Simulation summary

With DFT-PBEsol, we obtain for CaNi₅ (space group P6/mmm) a magnetic moment of 0.35 μB/atom.
Calculations on Ca₂ScMnO₅ (space group Ima2) with DFT (r2SCAN) yield a magnetic moment of 0.44 μB/atom.
Calculations on Fe₃CoTe₄ (space group P4̄m2) ((001)-plane biaxial strain: -3%) with rev-vdW-DF2 yield a magnetic moment of 0.72 μB/atom.
Calculations on Fe₂Si (space group P6₃/mmc) (external pressure of 1.5 GPa) with DFT-PBEsol yield a magnetic moment of 1.04 μB/atom.
With DFT-PBEsol, we obtain for CrPbO₄ (space group Cmmm) ((001)-plane biaxial strain: +1%) a magnetic moment of 0.33 μB/atom.
Calculations on Cr₄AlSnC₂ (space group P6̄m2) (+2.4% (0001) biaxial strain, out-of-plane dimension fixed) with DFT-PBEsol yield a magnetic moment of 0.33 μB/atom.
Calculations on a sheet of VSnS4 (+2% biaxial strain in its plane) with DFT-PBEsol yield a magnetic moment of 0.11 μB/atom.
With DFT-PBEsol, we obtain for FeCo₂Pt (space group C2/m) (lattice fixed to that of FeCo₂Ni) a magnetic moment of 1.54 μB/atom.
Calculations on Fe₄Pd (space group Fmmm) with DFT (LDA) yield a magnetic moment of 1.99 μB/atom.
With DFT-PBE, we obtain for Mn2PCl (space group R-3m) (at 3 GPa) a magnetic moment of 0.00 μB/atom.
Calculations on NiMn₂Zn (space group P4/mmm) with DFT (r2SCAN) yield a magnetic moment of 2.08 μB/atom.
Calculations on Ag₂VGeO₅ (space group P4/nmm) with PBE+U yield a magnetic moment of 0.11 μB/atom.
Calculations on EuBi₂O₄I (space group P4/mmm) with DFT-PBE yield a magnetic moment of 0.75 μB/atom.
Calculations on Re2SSe3 (space group P-6m2) (on the lattice of W2SSe3) with DFT-PBE yield a magnetic moment of 0.00 μB/atom.
With DFT-PBE, we obtain for CrNbN₂ (space group P4/mmm) (uniaxial strain ∥ [001]: +1.6%) a magnetic moment of 0.57 μB/atom.
Calculations on Ag₃Co₃Sn₂ (space group R3m) (spins antiparallel between neighbouring (101̄0) planes) with DFT-PBEsol yield a magnetic moment of 0.00 μB/atom.
Calculations on LaBiFe₂O₆ (space group R3) ((0001)-plane biaxial strain: +2%) with RPBE yield a magnetic moment of 0.00 μB/atom.
With TPSS, we obtain for SrZrFe₄ (space group F4̄3m) (ferromagnetically ordered) a magnetic moment of 1.24 μB/atom.
With DFT (r2SCAN), we obtain for RuRhCo₂ (space group P4/mmm) a magnetic moment of 1.28 μB/atom.
With WC, we obtain for NiFe (space group Pm3̄m) a magnetic moment of 1.73 μB/atom. Experiment gives Fe0.5Ni0.5 (alloy, Fm-3m) a saturation moment per atom of 1.69 μB (experimental value quoted from Swartzendruber et al.).
Calculations on Ba3VMnO8 (space group R3m) (on the lattice of Sr3VMnO8) with DFT-PBEsol yield a magnetic moment of 0.15 μB/atom.
With DFT-PBE, we obtain for RhCo (space group P6̄m2) a magnetic moment of 1.24 μB/atom.
With DFT-PBEsol, we obtain for Bi2ScFeO6 (space group R3) (+3% biaxial strain in the (11-20) plane) a magnetic moment of 0.50 μB/atom.
Calculations on FeSi-type CoGe with DFT (r2SCAN) yield a magnetic moment of 0.48 μB/atom.
Calculations on ferberite (FeWO₄) with DFT (r2SCAN) yield a magnetic moment of 0.67 μB/atom.
Calculations on K₂NiZnF₆ (space group P4/mmm) with DFT (r2SCAN) yield a magnetic moment of 0.00 μB/atom.
Calculations on MgCdMnO₃ (space group P3m1) with DFT-PBEsol yield a magnetic moment of 0.81 μB/atom.
Calculations on Cr₂TeO₆ (space group P4₂/mnm) with DFT-PBE (remark: not the ground state) yield a magnetic moment of 0.66 μB/atom.
With LAK, we obtain for Fe7Pt (space group Im-3m) (on the lattice of Fe7Co) a magnetic moment of 2.52 μB/atom.
Calculations on Ba₂SrMn₃O₉ (space group P6₃/mmc) with DFT (r2SCAN) yield a magnetic moment of 0.00 μB/atom.
With rev-vdW-DF2, we obtain for MoVSeTe₃ (space group P3m1) a magnetic moment of 0.14 μB/atom.
Calculations on a freestanding sheet of Ge₂MoCrTe₆ with PW91 yield a magnetic moment of 0.60 μB/atom.